First-principles data

Task: estimate the r2SCAN result for Ag₅(BF₄)₂F₄ in P-1.
Answer: calculated E_g (direct) 0.82 eV

Task: estimate the r2SCAN result for CeNiGe in P63/mmc.
Answer: calculated E_g (direct) 0.10 eV

Q: What does r2SCAN+rVV10 give for Mo₃Se₂S₄ in P3m1?
A: The calculated E_g (direct) is 0.91 eV.

Task: estimate the r2SCAN+rVV10 result for LiIn(IO3)4 in P-1.
Answer: calculated E_g (direct) 3.78 eV and bandgap calculated with spin–orbit coupling (SOC) 3.70 eV
In experiments on it, the band gap is 4.27 eV (optical diffuse reflectance).

Q: What does r2SCAN+rVV10 give for the bismuth niobium oxide Bi₅Nb₃O₁₅ in Pnc2?
A: The calculated E_g (direct) is 1.72 eV and the bandgap calculated with spin–orbit coupling (SOC) is 1.81 eV.

Q: What does r2SCAN give for Sr2La2O5 in Cmce?
A: The calculated E_g (direct) is 3.92 eV.

Q: What does r2SCAN give for SmPO4 in P6422 (remark: 4f levels left out)?
A: The calculated E_g (direct) is 6.05 eV.

Q: What does r2SCAN+rVV10 give for CIPS (CuInP₂S₆) in Cc?
A: The calculated E_g (direct) is 1.92 eV.

Q: What does r2SCAN+rVV10 give for ordered Mg₀.₅Hg₀.₅Te in I-42d?
A: The calculated E_g (direct) is 1.26 eV and the bandgap calculated with spin–orbit coupling (SOC) is 1.02 eV.

Task: estimate the r2SCAN result for Pb2TiO4 in Pnma.
Answer: calculated E_g (direct) 3.29 eV and bandgap calculated with spin–orbit coupling (SOC) 2.62 eV

Q: What does r2SCAN give for Cu2(PO4)F in C2/c?
A: The calculated E_g (direct) is 1.18 eV.

Q: What does r2SCAN+rVV10 give for Ag(AsF6)2 in P-1?
A: The calculated E_g (direct) is 1.13 eV.

Task: estimate the r2SCAN+rVV10 result for Sr₆N₂Te₃ in I4/mmm.
Answer: calculated E_g (direct) 1.06 eV and bandgap calculated with spin–orbit coupling (SOC) 1.04 eV

Q: What does r2SCAN give for pyrite-type OsS2 in Pa-3?
A: The calculated E_g (direct) is 0.43 eV and the bandgap calculated with spin–orbit coupling (SOC) is 0.07 eV.
As measured, it has an optical gap of 2.0 eV (300 K, direct).

Task: estimate the r2SCAN result for Cu2InGaO4 in P-3m1.
Answer: calculated E_g (direct) 1.50 eV

Q: What does r2SCAN give for LiH₂PO₃ in Pna2₁?
A: The calculated E_g (direct) is 7.77 eV.

Task: estimate the r2SCAN result for the yttrium aluminum oxide YAlO₃ in Imma.
Answer: calculated E_g (direct) 4.95 eV

Q: What does r2SCAN give for BaCa6O(PO4)4 in R-3m?
A: The calculated E_g (direct) is 4.99 eV.

Task: estimate the r2SCAN+rVV10 result for Sb₂SeS₂ in R-3m.
Answer: calculated E_g (direct) 0.65 eV and bandgap calculated with spin–orbit coupling (SOC) 0.54 eV
As measured, Sb2SeS2 (alloy, Pnma) has a band gap of 1.42 eV (film, optical transmission).

Task: estimate the r2SCAN result for the platinum nitride PtN₂ in Pa-3.
Answer: calculated E_g (direct) 1.94 eV and bandgap calculated with spin–orbit coupling (SOC) 1.64 eV

Task: estimate the r2SCAN+rVV10 result for Ba2GeS4 in Pnma.
Answer: calculated E_g (direct) 2.74 eV

Task: estimate the r2SCAN+U result for the sodium iron oxide Na₃FeO₃ in P2₁/c.
Answer: calculated E_g (direct) 2.87 eV

Task: estimate the r2SCAN result for La3Os2O10 in C2/m.
Answer: calculated E_g (direct) 0.40 eV and bandgap calculated with spin–orbit coupling (SOC) 0.25 eV

Q: What does r2SCAN+U give for pyrochlore Er₂V₂O₇ (remark: 4f levels left out)?
A: The calculated E_g (direct) is 0.79 eV.